Computed values

With r2SCAN+D3(BJ), we obtain for TiTeSe2S2 (P-1) (+2.4% biaxial strain in the (100) plane) a lattice constant a of 6.999 Å, a lattice constant b of 7.234 Å, a lattice constant c of 7.482 Å, a density of 4.500 g/cm³, a mean distance to the nearest neighbour of 2.531 Å and a shortest distance from S to its first shell of neighbours of 2.445 Å.
With MS2, we obtain for LaAgSn (F-43m) a volume of 27.5 Å³/atom.
Calculations on Mg2Cd3ZnS6 (P-4m2) with DD-r2SCANH yield a calculated band gap of 3.62 eV.
Calculations on MgZn3S2Te2 (R3m) with DFT-LDA yield an elastic constant C13 of 38.31 GPa, an elastic constant C33 of 112.7 GPa, an elastic constant C44 of 6.67 GPa, a Poisson's ratio (Hill average) of 0.381, a longitudinal speed of sound in a polycrystal of 4.121 km/s and a transverse speed of sound in a polycrystal of 1.808 km/s.
With r2SCAN meta-GGA, we obtain for GaAlN2 (C2/m) a mean distance from the Ga site to its 5 nearest neighbours of 2.069 Å.
With HSE06 hybrid DFT, we obtain for Ga3SbN2 (Cmc2_1) a calculated band gap of 1.35 eV.
With DFT (PBEsol), we obtain for delta′-NbN (P6_3/mmc) (uniaxial [1-100] strain of -0.75%) a density of states within about 0.2 eV of the Fermi level of 0.203 states/eV per atom, a mean Fermi velocity of 4.684 10⁵ m/s, an energy relative to the unstrained cell of 0.943 meV/atom and a uniaxial stress, positive in tension of -3.954 GPa.
Calculations on SrMgPt2Sn (I-4m2) with HSE06 hybrid DFT (remark: doubtful: it includes the strain energy of another functional's geometry) yield an energy of formation of -0.88 eV/atom.
Calculations on SbNO (Cc) (+1% (001) biaxial strain, out-of-plane dimension fixed) with DFT (PBEsol) yield a calculated band gap of 1.27 eV.
With MACE-MPA-0 (machine-learned potential), we obtain for HfSb2 (I4/mcm) a shear modulus (Hill average) of 43.98 GPa, a Young's modulus (Hill average) of 115.3 GPa, an elastic constant C11 of 178.4 GPa, an elastic constant C12 of 70.70 GPa, an elastic constant C13 of 81.21 GPa and an elastic constant C33 of 112.7 GPa.
Calculations on Fr2TlScCl6 (Fm-3m) with PET-MAD-S 1.6+D3(BJ) (machine-learned potential) yield a shear modulus (Hill average) of 7.47 GPa, a Young's modulus (Hill average) of 20.15 GPa, an elastic constant C11 of 51.94 GPa, an elastic constant C12 of 7.45 GPa, an elastic constant C44 of 2.82 GPa and a Poisson's ratio (Hill average) of 0.349.
Calculations on spinel CdAl2O4 (Fd-3m) (sheared by +4.5% between the [110] and [001] axes) with MACE-MPA-0 (machine-learned potential) yield an energy relative to the unstrained cell of 7.267 meV/atom and a shear stress of 4.795 GPa.
With rSCAN, we obtain for HgPb3S2Se2 (Pmm2) a volume of 27.3 Å³/atom.
With r2SCAN+rVV10, we obtain for La5YO9 (P3m1) a volume of 15.8 Å³/atom.
With MACE-MPA-0 (machine-learned potential), we obtain for GaBP2 (R3m) a bulk modulus of 95 GPa.
With DFT (PBEsol), we obtain for V2In (I4/mmm) a resistivity times mean free path, ρλ (mean over directions) of 12.07 10⁻¹⁶ Ω m², a resistivity times mean free path, ρλ (in the basal plane) of 8.781 10⁻¹⁶ Ω m², a resistivity times mean free path, ρλ (along c) of 47.94 10⁻¹⁶ Ω m², a Poisson's ratio (Hill average) of 0.243, a longitudinal speed of sound in a polycrystal of 5.898 km/s and a transverse speed of sound in a polycrystal of 3.435 km/s.
With PET-OMat-S (machine-learned potential), we obtain for BaPtZn2Si (I4mm) (remark: without LO-TO splitting) a top optical phonon of 271 cm-1.
Calculations on LuTaSe4 (P2/c) with BEEF-vdW yield an energy of formation of -1.00 eV/atom.
Calculations on CaTiF6 (Fm-3m) with SevenNet-l3i5 (machine-learned potential) yield a volume of 18.1 Å³/atom. In the lab, CaTiF6 (R-3m) shows a volume of 16.99 Å³/atom (diffraction).
Calculations on K5AgO2S (P4/mmm) with SevenNet-l3i5 (machine-learned potential) yield a shear modulus (Hill average) of 11.52 GPa, a Young's modulus (Hill average) of 29.87 GPa, an elastic constant C11 of 43.93 GPa, an elastic constant C12 of 6.85 GPa, an elastic constant C13 of 14.49 GPa and an elastic constant C33 of 68.24 GPa.
Calculations on Ba2Ag2S3O (Fmmm) with MACE-MPA-0 (machine-learned potential) yield a volume of 24.2 Å³/atom.
Calculations on TaTiW2 (Imm2) with HSE06 hybrid DFT yield a calculated band gap of 0.00 eV.
With DFT (PBEsol), we obtain for LaTi3 (Cmmm) a density of 6.084 g/cm³, a mean distance to the nearest neighbour of 2.939 Å, a lattice constant a of 6.139 Å, a lattice constant b of 7.168 Å, a lattice constant c of 3.505 Å and a mean distance from the Ti site to its 12 nearest neighbours of 3.055 Å.
With PET-OMat-S (machine-learned potential), we obtain for ZnCd2HgS4 (P-42m) an energy of formation of -0.55 eV/atom.
Calculations on SnAs2O6F2 (P-3m1) with GAM yield a calculated band gap of 2.30 eV.
Calculations on Sn6SiGe3 (R3m) with PBEsol+D3 (remark: doubtful: it includes the strain energy of another functional's geometry) yield an energy of formation of 0.06 eV/atom.
With PET-MAD-S 1.6 (machine-learned potential), we obtain for Fr2Na3Cl5 (C2/m) a shear modulus (Hill average) of 8.20 GPa, a Young's modulus (Hill average) of 21.48 GPa, a highest zone-centre vibration of the computed cell of 175.8 cm⁻¹, a Poisson's ratio (Hill average) of 0.310, a longitudinal speed of sound in a polycrystal of 2.844 km/s and a transverse speed of sound in a polycrystal of 1.493 km/s.
With WC, we obtain for GaAl2N3 (Imm2) a calculated band gap of 3.21 eV. Measurements on GaAl2N3 (alloy, P63mc) find a band gap of 4.87 eV (film, optical transmittance and reflectance).
With DFT (PBEsol), we obtain for SrMgGaGe2 (I-4m2) an elastic constant C33 of 82.99 GPa, an elastic constant C44 of 15.87 GPa, a Drude plasma energy (mean over directions) of 4.702 eV, a Drude plasma energy (in the basal plane) of 3.329 eV, a Drude plasma energy (along c) of 6.645 eV and a resistivity times mean free path, ρλ (mean over directions) of 18.07 10⁻¹⁶ Ω m².
With PET-MAD-S 1.6 (machine-learned potential), we obtain for BaYAgS2Te (Cmcm) a volume of 28.7 Å³/atom.
Calculations on TiNb3S8 (C2/m) with r2SCAN+D3(BJ) yield a density of states within about 0.4 eV of the Fermi level of 0.500 states/eV per atom.
With MACE-MPA-0 (machine-learned potential), we obtain for Sc4TiC4 (I4/m) (remark: without LO-TO splitting) a top optical phonon of 619 cm-1.